First-principles data

When Ga3InN4 (alloy, P63mc) is measured, the band gap is 2.55 eV (film, 105 nm, 295 K, optical transmission).
Task: estimate the vdW-DF-C09 result for Ga<sub>3</sub>InN<sub>4</sub> [P-4m2].
Answer: calculated band gap 0.9 eV